Simulation summary

TiSi [Cmmm], +3% biaxial strain in the (010) plane
functional: PET-OMat-S (machine-learned potential)
average volume per atom: 14.7 Å^3/atom

Ir2Ni6GeSi7 [Pm]
functional: DFT (LDA)
electronic DOS in a window of about ±0.4 eV centered on the Fermi energy: 0.273 states/eV per atom

rock-salt GaN [Fm-3m]
functional: MACE-MPA-0 (machine-learned potential)
bulk modulus B0: 202 GPa
measured: bulk modulus 208 GPa (NaCl type, bulk material, high-pressure phase, high-pressure X-ray diffraction)

SrZrGaSb [Amm2]
functional: r2SCAN+rVV10
electronic DOS in a window of about ±0.2 eV centered on the Fermi energy: 0.593 states/eV per atom
avg. Fermi velocity vF: 3.642 10⁵ m/s

Cu2AlGaO4 [P-3m1], -1.6% biaxial strain in the (10-10) plane
functional: SevenNet-l3i5 (machine-learned potential)
average volume per atom: 10.6 Å^3/atom

Al2AgCu [P-6m2]
functional: DFT-r2SCAN
average volume per atom: 15.0 Å^3/atom

Al3Sn [I4/mmm]
functional: PBE+D3(BJ)
density of states at the Fermi level: 0.394 states/eV per atom
avg. Fermi velocity vF: 13.51 10⁵ m/s

HfPtS4 [P2/m]
functional: TPSS
conduction-band effective mass: 0.43 mₑ

GeSe, sheet, +0.75% biaxial strain in its plane
functional: DFT-HSE06
electron affinity χ: 3.32 eV

Cd2SeTe [R3m]
functional: DFT-r2SCAN
average volume per atom: 32.0 Å^3/atom

CdHfSi2O7 [C2], -1.6% biaxial strain in the (100) plane
functional: DFT-PBEsol
maximum first-shell Cd–neighbour separation r_max: 2.253 Å
lattice strain perpendicular to the (100) planes: 1.579 %

V6AlSb [Pm-3]
functional: DFT-PBEsol
remark: doubtful: it includes the strain energy of another functional's geometry
formation energy per atom: -0.16 eV per atom

Pb2ZrNbO6 [P4/mmm], at 20 GPa
functional: PBE+SOC
electronic DOS in a window of about ±0.2 eV centered on the Fermi energy: 0.349 states/eV per atom

In2Sn5 [C2/m]
functional: SCAN
electronic DOS in a window of about ±0.2 eV centered on the Fermi energy: 0.481 states/eV per atom

BiSe [P63/mmc]
functional: r2SCAN+D3(BJ)
remark: doubtful: it includes the strain energy of another functional's geometry
E − E(P-3m1): 223.3 meV atom⁻¹

orthorhombic tridymite (SiO2) [C2221], +2% biaxial strain in the (001) plane
functional: HSE06@PBE
calculated electronic band gap: 7.21 eV
measured: unstrained SiO2 (amorphous, fused silica): band gap 9.0 eV (298 K)

TiW [Cmmm], +3% biaxial strain in the (010) plane
functional: DFT-PBE
length of lattice vector a: 3.268 Å
unit cell dimension b: 4.415 Å
lattice parameter c: 4.619 Å
ρ: 11.55 g/cc
average nearest-neighbour interatomic distance: 2.746 Å
minimum distance from W to its nearest neighbors: 2.746 Å

wurtzite MgTe, +1% biaxial strain in the (0001) plane, other dimensions held
functional: DFT-PBEsol
conduction-band effective mass: 0.16 mₑ

InAl5P6 [Cm]
functional: GFN1-xTB (tight binding)
remark: without LO-TO splitting
highest Γ-point phonon frequency: 400 cm⁻¹

LiAlZr2O6 [Pmm2]
functional: DFT-PBE
calculated electronic band gap: 2.29 eV

SbNbP2Cl2 [P-6m2], at 1 GPa
functional: DFT (LDA)
electronic DOS in a window of about ±0.2 eV centered on the Fermi energy: 0.508 states/eV per atom

Pb5STe4 [I4/mmm]
functional: GFN1-xTB (tight binding)
bulk modulus B0: 93 GPa

SbBN2 [P-3m1]
functional: rev-vdW-DF2
remark: without LO-TO splitting
highest Γ-point phonon frequency: 734 cm⁻¹

beta-Li3Sb, +1.2% biaxial strain in the (111) plane
functional: DFT-PBE
length of lattice vector a: 6.603 Å
ρ: 3.290 g/cc
average nearest-neighbour interatomic distance: 2.834 Å
minimum distance from Li to its nearest neighbors: 2.833 Å
maximum first-shell Li–neighbour separation r_max: 2.868 Å
lattice strain perpendicular to the (111) planes: -0.021 %
measured: unstrained Li3Sb (β, Fm-3m): density 3.29 g/cm³; unstrained Li3Sb (β, cF16, Fm-3m): a = 6.57 Å

Mg4TlSb [R-3m]
functional: PET-OMAD-S (machine-learned potential)
bulk modulus B0: 42 GPa

ZrHf3O8 [C222]
functional: DFT-PBEsol
ρ: 7.527 g/cc
average nearest-neighbour interatomic distance: 2.050 Å
length of lattice vector a: 5.628 Å
unit cell dimension b: 10.51 Å
lattice parameter c: 5.628 Å
⟨dNN⟩ (Hf site, 6-fold coordination): 2.072 Å

Li3Au5 [P3m1]
functional: DFT-PBEsol
average volume per atom: 16.5 Å^3/atom

body-centered cubic Sr
functional: DFT-r2SCAN
average volume per atom: 55.8 Å^3/atom
measured: Sr (Fm-3m): volume 56.32 Å³/atom (diffraction)

Mg5Se2Te3 [R-3m]
functional: PET-MAD-S 1.6 (machine-learned potential)
remark: without LO-TO splitting
highest Γ-point phonon frequency: 302 cm⁻¹

TiVFe2 [P4/mmm], +1.2% uniaxial strain along [001]
functional: MACE-MPA-0 (machine-learned potential)
E_strain: 1.103 meV atom⁻¹
uniaxial normal stress (compression negative): 2.350 GPa

Ga3AlN4 [Pm]
functional: GFN1-xTB (tight binding)
average volume per atom: 12.8 Å^3/atom

CaPbO3 [I4/mcm]
functional: LAK
average volume per atom: 14.5 Å^3/atom